First-principles data

Task: estimate the GGA-PBE result for trigonal CuGaSSe (space group P3m1) ((11-20) plane strained biaxially by +1%).
Answer: density of states within about 0.2 eV of the Fermi level 0.272 states/eV per atom, mean Fermi velocity 2.362 10⁵ m/s, energy relative to the unstrained cell 1.277 meV/atom and mean in-plane stress, positive in tension 0.968 GPa

Task: estimate the r²SCAN result for CsCl-type LiPd (space group Pm-3m) (remark: doubtful: it includes the strain energy of another functional's geometry).
Answer: energy relative to the P-6m2 structure 26.72 meV/atom

Q: What does revTPSS give for trigonal Mg4SnSiO8 (space group P3m1) (uniaxially strained by +1% along [0001])?
A: The volume is 11 Å³/atom.

Q: What does rev-vdW-DF2 give for Ta2NbMoC4 (space group R3m) (remark: doubtful: it includes the strain energy of another functional's geometry)?
A: The energy of formation is -0.5 eV/atom.

Q: What does SCAN give for a freestanding sheet of Hf2TiS3Se3 (in-plane εxx = εyy = +2%)?
A: The calculated band gap is 0.8 eV.

Task: estimate the GGA-PBEsol result for inverse spinel MgGa2O4 (space group Imma) (+0.75% uniaxial strain along [001]) (remark: doubtful: the differences between the cells may be largely numerical noise or rounding).
Answer: mean electron mass 0.26 m_e

Task: estimate the r²SCAN result for orthorhombic aluminum tantalate (space group Cmmm).
Answer: energy of formation -3.1 eV/atom

Task: estimate the GGA-PBE result for rhombohedral Sc2SeTe2 (space group R-3m).
Answer: density of states within about 0.2 eV of the Fermi level 0.114 states/eV per atom

Task: estimate the GGA-PBE result for tetragonal HfTaN2 (space group P4/mmm).
Answer: density of states within about 0.2 eV of the Fermi level 0.399 states/eV per atom and mean Fermi velocity 9.105 10⁵ m/s

Q: What does GGA-PBEsol give for monoclinic Li6S2HBr (space group C2)?
A: The mean electron mass is 0.50 m_e.

As measured, Ti2Ag (I4/mmm) has a = 2.96, c = 11.85 Å (MoSi2 type (C11b), converted to the accepted unit cell).
Task: estimate the GGA-PBEsol result for Ti2Ag (space group I4/mmm).
Answer: density 6.810 g/cm³, mean distance to the nearest neighbour 2.805 Å, lattice constant a 2.890 Å, lattice constant c 11.88 Å and mean distance from the Ti site to its 12 nearest neighbours 2.848 Å

Q: What does PW91 give for η2-AlCu (space group C2/m) (-2.4% biaxial strain in the (001) plane)?
A: The density of states within about 0.2 eV of the Fermi level is 0.197 states/eV per atom.

Task: estimate the LDA result for trigonal YAl4BN6 (space group P3m1) (at p = 12 GPa) (remark: doubtful).
Answer: mean electron mass 1.67 m_e

Q: What does GGA-PBEsol give for orthorhombic ZrTiSi2 (space group Pmn2_1)?
A: The volume is 16 Å³/atom.

Q: What does GGA-PBEsol give for TiSnS4 (space group I-4) (-1.5% uniaxial strain along [001])?
A: The volume is 25 Å³/atom.

When Li (Im-3m) is measured, the bulk modulus is 11.6 GPa (experimental value quoted from Kittel's table).
Task: estimate the PET-OMat-S (machine-learned potential) result for hcp lithium.
Answer: bulk modulus 13 GPa

Q: What does optB88-vdW give for rhombohedral Pb5SSe2Te2 (space group R3m) ((0001) plane strained biaxially by -1.2%)?
A: The mean electron mass is 0.14 m_e.

Q: What does PET-MAD-S 1.6 (machine-learned potential) give for tetragonal SnBi2Te4 (space group I-4m2) (at p = 4 GPa)?
A: The volume is 32 Å³/atom.

Q: What does TPSS give for orthorhombic Zn5SeTe4 (space group Imm2) (remark: doubtful: it includes the strain energy of another functional's geometry)?
A: The energy of formation is -0.5 eV/atom.

Task: estimate the GGA-PBE result for monoclinic Co2Pd2SiGe (space group Pm).
Answer: energy of formation -0.4 eV/atom

Measurements on unstrained SiC (β (cubic, 3C), F-43m) find a band gap of 2.3 eV.
Q: What does GW (G₀W₀@LDA) give for 3C-silicon carbide (space group F-43m) (+2% equibiaxial strain in (111), other strain components zero)?
A: The calculated band gap is 2.2 eV.

Task: estimate the RPBE result for a sheet of GeBi2S2Te2 (remark: doubtful).
Answer: ionization energy 5.2 eV

Task: estimate the r²SCAN result for cubic SiSn (space group Fm-3m).
Answer: energy of formation 0.4 eV/atom

Task: estimate the EAM (force field) result for monoclinic W3Ag (space group P2/m).
Answer: volume 17 Å³/atom

Q: What does HSE06+D3(BJ) give for trigonal B3PSb2 (space group P3m1) ((0001) plane strained biaxially by +1%)?
A: The calculated band gap is 1.1 eV.

Task: estimate the GGA-PBEsol result for orthorhombic BST50 (space group Pmm2) (at p = 9 GPa).
Answer: longest distance from Ba to its first shell of neighbours 2.783 Å and change in volume -4.814 %

Q: What does LDA give for zinc-blende gallium antimonide (+3% strain along the [110] axis, no transverse cell relaxation)?
A: The energy relative to the unstrained cell is 6.690 meV/atom and the uniaxial stress, positive in tension is 2.845 GPa.

Task: estimate the GFN1-xTB (tight binding) result for orthorhombic GaB5N4P2 (space group Amm2).
Answer: volume 13 Å³/atom

Q: What does GGA-PBEsol give for HfOSe (space group F-43m)?
A: The volume is 17 Å³/atom.

Q: What does Tersoff (force field) give for monoclinic Ge4Si (space group C2/m)?
A: The volume is 22 Å³/atom.

Task: estimate the GGA-PBE result for trigonal Rb4GaVF12 (space group P-3m1) (uniaxially strained by -1.5% along [0001]).
Answer: calculated band gap 1.1 eV

As measured, Nb5Cu4Si4 (I4/m) has a volume of 14.38 Å³/atom (diffraction).
Q: What does GGA-PBE give for tetragonal Nb5Cu4Si4 (space group I4/m)?
A: The volume is 15 Å³/atom.